Computed values

PET-MAD-S 1.6 (machine-learned potential) run on ordered AlSn0.5Ge0.5Se1.5S0.5 (space group Cm, monoclinic) finished: volume per atom = 24.5 Å3/atom
PBEsol run on MgCaSrTe3 (space group C2/c, monoclinic) finished: lowest zone-centre optic mode frequency (negative when imaginary) = -35.67 cm-1, ⟨ε_∞⟩ = 7.302, direction-averaged n(0) = 2.702
PET-OMat-S (machine-learned potential) run on Ag3LiPd4Zr4 (space group Imm2, orthorhombic) finished: θ_D from elastic constants = 277.7 K
r2SCAN run on ordered ZrCuGe0.5Si0.5As (space group P-4m2, tetragonal) finished: average DOS within approximately ±0.2 eV of the Fermi level = 0.157 states/eV per atom
PET-OMAD-S (machine-learned potential) run on Be3Cd2S3Se2 (space group Imm2, orthorhombic) finished: G_Hill = 32.78 GPa, VRH Young's modulus = 85.44 GPa, isotropic Poisson ratio (VRH) = 0.303, longitudinal acoustic velocity (polycrystalline average) = 5.125 km/s, transverse sound velocity v_t of the polycrystalline aggregate = 2.724 km/s, θ_D from elastic constants = 339.5 K
PBEsol run on Sn2CAs4 (space group Aea2, orthorhombic) finished: volume per atom = 26.9 Å3/atom
PBEsol run on titanium orthosilicate (space group Cmmm, orthorhombic) finished: electron band mass = 0.82 m_e
M11 run on ZrSiC2 (space group P63mc, hexagonal), -2.25% biaxial strain in the (0001) plane finished: computed minimum direct band gap = 5.834 eV
MS1 run on GaZn2Sc3 (space group P-3m1, trigonal) finished: average DOS within approximately ±0.2 eV of the Fermi level = 0.707 states/eV per atom
PBEsol run on Li2YAlSeS3 (space group Pm), on the lattice of Li2YScSeS3 finished: lowest zone-centre optic mode frequency (negative when imaginary) = 76.07 cm-1, ⟨ε_∞⟩ = 6.580, direction-averaged n(0) = 2.565
HSE06 run on ordered BaSe0.75Te0.25 (space group I4/mmm, tetragonal), +1% uniaxial strain along [110] finished: computed minimum direct band gap = 2.635 eV
CAM-B3LYP run on gallium nitride (space group R3m, rhombohedral) finished: computed band gap E_g = 6.15 eV; vs experimental value: GaN (hexagonal, P63mc): band gap 3.45 eV
PBEsol run on ordered Ba0.5Sr0.5S0.5Te0.5 (space group R3m, rhombohedral) finished: low-frequency dielectric constant = 13.1
r2SCAN+SOC run on Al2Fe3Si (space group P-3m1, trigonal) finished: average DOS within approximately ±0.2 eV of the Fermi level = 0.758 states/eV per atom, max. atomic spin moment m_s = 0.620 Bohr magnetons, largest magnitude of the atomic orbital moment μ_L = 0.027 Bohr magnetons
HSE06 run on Al3Ru2Cd (space group P4/mmm, tetragonal) finished: average DOS within approximately ±0.2 eV of the Fermi level = 0.203 states/eV per atom, G_Hill = 78.16 GPa, VRH Young's modulus = 193.1 GPa, C11 = 302.5 GPa, C12 = 91.70 GPa, C13 = 77.00 GPa
r2SCAN run on NiTa5 (space group P2/m, monoclinic) finished: volume per atom = 16.8 Å3/atom
rMS-RPBEl run on TiAgNaRb2Se4 (space group C222, orthorhombic) finished: hole effective mass (harmonic mean over directions) = 1.146 m_e
r2SCAN run on Au4AgMg2 (space group I4/mmm, tetragonal) finished: theoretical density = 11.94 g cm⁻³, average distance from each atom to its closest neighbor = 2.852 Å, cell parameter a = 5.704 Å, cell length c = 8.077 Å, ⟨d_NN⟩ (Ag site, 12-fold coordination) = 2.853 Å
r2SCAN run on ReGe (space group P213), on the lattice of ReSi finished: electrical resistivity at 300 K = 59.5 uOhm cm
MS1 run on InB3N4 (space group Cm, monoclinic) finished: computed minimum direct band gap = 0.936 eV
HSE06 run on PdCuSr2Ba2O4Se2 (space group I-4m2, tetragonal) finished: bulk modulus = 70 GPa
r2SCAN run on ScNbO4 (space group C2/m), +2.4% biaxial strain in the (001) plane finished: volume per atom = 14.2 Å3/atom
HSE06 run on Cu2PbSrSb2 (space group P-3m1, trigonal) finished: bulk modulus = 53 GPa
PBEsol+SOC run on SnGe4C (space group I-4m2, tetragonal), +1.5% biaxial strain in the (001) plane (remark: doubtful: the average over energy may be far from the value at the Fermi level itself, and can even change the other way) finished: average DOS within approximately ±0.2 eV of the Fermi level = 0.210 states/eV per atom
r2SCAN run on infinite-layer CuCaO2, +1.6% biaxial strain in the (110) plane, other dimensions held finished: electron-phonon coupling parameter = 0.126, electron mean free path (EMFP) at room temperature = 27.47 nm
mBEEF run on AlGa2N3 (space group Imm2, orthorhombic) finished: volume per atom = 11.0 Å3/atom
r2SCAN run on tetragonal lanthanum vanadate (space group I41/amd, tetragonal) finished: bulk modulus = 117 GPa; vs experimental value: LaVO4 (I41/amd): bulk modulus 93 GPa (nanostructure, high-pressure XRD)
PET-MAD-S 1.6 (machine-learned potential) run on SnPb4SSe4 (space group R3m, rhombohedral) finished: volume per atom = 28.6 Å3/atom
PBEsol run on TiLaAs2 (space group R-3m, rhombohedral) finished: average DOS within approximately ±0.2 eV of the Fermi level = 0.614 states/eV per atom, average Fermi velocity = 3.716 10⁵ m/s, G_Hill = 50.02 GPa, VRH Young's modulus = 127.6 GPa, C11 = 152.4 GPa, C12 = 49.64 GPa
MACE-MPA-0+D3(BJ) (machine-learned potential) run on gallium monochloride (space group C2/m, monoclinic), +1.2% shear strain between [100] and [010] (remark: doubtful: it relaxed to a cell whose proportions differ from the given one's by over 8%) finished: elastic strain energy = 0.216 meV atom⁻¹, σ_shear = 0.199 GPa
DSH+SOC run on ordered AgBr0.2I0.8 (space group I4/mmm, tetragonal), -2% biaxial strain in the (110) plane finished: computed band gap E_g = 2.20 eV
r2SCAN run on ZnGeN2 (space group I-42d), +1% biaxial strain in the (001) plane finished: computed band gap E_g = 1.95 eV; vs experimental value: unstrained ZnGeN2 (Pna21): band gap 3.2 eV